DFT results

formula & symmetry & case & method & remark & result & experimental value \\
\hline
chalcopyrite AgAlSe2 & I-42d & - & DFT-HSE06 & - & calculated largest gap near E$_{F}$ 2.312 eV; calculated E$_{gap}$ (HOMO-LUMO) 2.312 eV & band gap = 2.55 eV (chalcopyrite) \\
tristrontium silicate & I4/mcm & La-for-Sr substitution (La$_{Sr}$) (10-fold site), 1 of 12 replaced & SCAN & doubtful: the moment doesn't fit the electron count, so bands are partly filled on this k-mesh & calculated largest gap near E$_{F}$ 4.600 eV; calculated E$_{gap}$ (HOMO-LUMO) 0.000 eV & - \\
petedunnite (CaZnSi2O6) & C2/c & - & DD-r2SCANH & - & calculated largest gap near E$_{F}$ 8.090 eV; calculated E$_{gap}$ (HOMO-LUMO) 8.090 eV & - \\
cubic cesium manganese chloride & - & neutral Cs vacancy (V$_{Cs}$), calculated in a cell of 40 atoms & revPBE0 & - & calculated largest gap near E$_{F}$ 4.280 eV; total spin magnetic moment of the cell 1 μB; largest atomic spin magnetic moment 4.521 μB & - \\
Cs$_{3}$Y$_{3}$Zn$_{3}$BiSe$_{8}$ & P1 & small pair separation & DFT-r2SCAN & - & calculated largest gap near E$_{F}$ 0.950 eV; calculated E$_{gap}$ (HOMO-LUMO) 0.950 eV & - \\
manganese gallate & I$\bar{4}$ & Au-for-Mn substitution (Au$_{Mn}$), 1 of 5 replaced & r2SCAN+rVV10 & - & calculated largest gap near E$_{F}$ 0.840 eV; calculated E$_{gap}$ (HOMO-LUMO) 0.000 eV & - \\
KBa$_{2}$BiO & P2/m & Cl-for-O substitution (Cl$_{O}$), 1 of 6 replaced & TM & - & calculated largest gap near E$_{F}$ 0.306 eV; calculated E$_{gap}$ (HOMO-LUMO) 0.000 eV & - \\
Rb$_{5}$H$_{3}$Cl$_{2}$ & C2/m & neutral Cl vacancy (V$_{Cl}$), calculated in a cell of 30 atoms & DD-r2SCANH & - & calculated largest gap near E$_{F}$ 2.786 eV; calculated E$_{gap}$ (HOMO-LUMO) 2.300 eV; total spin magnetic moment of the cell 1 μB; largest atomic spin magnetic moment 0.014 μB & - \\
Mg$_{2}$MnSe$_{3}$ & Cm & - & BLYP & not the ground state & calculated largest gap near E$_{F}$ 1.462 eV; calculated E$_{gap}$ (HOMO-LUMO) 1.462 eV & - \\
AgAsO$_{3}$ & R$\bar{3}$ & Li-for-Ag substitution (Li$_{Ag}$), 1 of 8 replaced & DFT-r2SCAN & - & calculated largest gap near E$_{F}$ 1.240 eV; calculated E$_{gap}$ (HOMO-LUMO) 1.240 eV & - \\
ZrMo2O8 & C2/c & Ta substituting for Zr, 1 in 4 & HSE12 & - & calculated largest gap near E$_{F}$ 3.674 eV; calculated E$_{gap}$ (HOMO-LUMO) 0.073 eV; total spin magnetic moment of the cell 1 μB; largest atomic spin magnetic moment 0.233 μB & - \\
HfGe$_{2}$Si$_{3}$N$_{8}$ & R$\bar{3}$m & neutral interstitial N (N$_{i}$), calculated in a cell of 28 atoms & B3LYP & - & calculated largest gap near E$_{F}$ 1.577 eV; calculated E$_{gap}$ (HOMO-LUMO) 1.577 eV; total spin magnetic moment of the cell 0.999 μB; largest atomic spin magnetic moment 0.410 μB & - \\
Al$_{6}$C$_{3}$N$_{2}$ & R$\bar{3}$m & Si-for-Al substitution (Si$_{Al}$) (next to 1 C and 3 N), 1 of 24 replaced & HSEsol & - & calculated largest gap near E$_{F}$ 0.496 eV; calculated E$_{gap}$ (HOMO-LUMO) 0.000 eV & - \\
ScGa$_{4}$Al$_{3}$N$_{8}$ & Cm & neutral O in an interstitial position (O$_{i}$), calculated in a cell of 32 atoms & GW (G0W0@r2SCAN) & - & calculated largest gap near E$_{F}$ 4.227 eV; calculated E$_{gap}$ (HOMO-LUMO) 4.227 eV & - \\
FrLuO$_{2}$ & P6$_{3}$/mmc & - & DFT-HSE06 & - & calculated largest gap near E$_{F}$ 3.857 eV; calculated E$_{gap}$ (HOMO-LUMO) 3.857 eV & - \\
baddeleyite (zirconia) & - & - & DFT-HSE06 & - & calculated largest gap near E$_{F}$ 5.288 eV; calculated E$_{gap}$ (HOMO-LUMO) 5.288 eV & band gap = 5.5 eV \\
ferroelectric lithium niobate & R3c & - & TM & - & calculated largest gap near E$_{F}$ 3.663 eV; calculated E$_{gap}$ (HOMO-LUMO) 3.663 eV & optical gap = 3.72 eV (single crystal, nominally pure, congruent composition (Li-deficient), optical transmission edge) \\
NbSeBr3 & P2/c & - & HSEsol & - & calculated largest gap near E$_{F}$ 1.666 eV; calculated E$_{gap}$ (HOMO-LUMO) 1.666 eV & - \\
SrAcO$_{2}$I & I4mm & S-for-I substitution (S$_{I}$), 1 of 5 replaced & DFT-HSE06 & - & calculated largest gap near E$_{F}$ 2.596 eV; calculated E$_{gap}$ (HOMO-LUMO) 1.484 eV; total spin magnetic moment of the cell 1 μB; largest atomic spin magnetic moment 0.498 μB & - \\
Cd7Se6Te & R3m & neutral Se vacancy (site 1 of 6), 42-atom cell & DFT-HSE06 & - & calculated largest gap near E$_{F}$ 0.779 eV; calculated E$_{gap}$ (HOMO-LUMO) 0.779 eV & - \\
Ti$_{2}$Fe$_{3}$As$_{2}$ & R3m & Y-for-Ti substitution (Y$_{Ti}$) (13-fold site), with 7.14% yttrium & DFT-r2SCAN & - & calculated largest gap near E$_{F}$ 0.814 eV; calculated E$_{gap}$ (HOMO-LUMO) 0.000 eV & - \\
LaTl$_{2}$BiSe$_{4}$ & P2/m & - & EV93 & - & calculated largest gap near E$_{F}$ 1.000 eV; calculated E$_{gap}$ (HOMO-LUMO) 1.000 eV & - \\
V2Si2O7 & Fd-3m & - & DFT-HSE06 & - & calculated largest gap near E$_{F}$ 3.663 eV; calculated E$_{gap}$ (HOMO-LUMO) 3.663 eV; largest atomic spin magnetic moment 1.687 μB & - \\
BaGe2 & Pnma & Pb substituting for Ge (site 3 of 3), 1 in 32 & r2SCAN+rVV10 & - & calculated largest gap near E$_{F}$ 0.700 eV; calculated E$_{gap}$ (HOMO-LUMO) 0.700 eV & undoped BaGe2 (orthorhombic, Pnma): band gap = 1.0 eV \\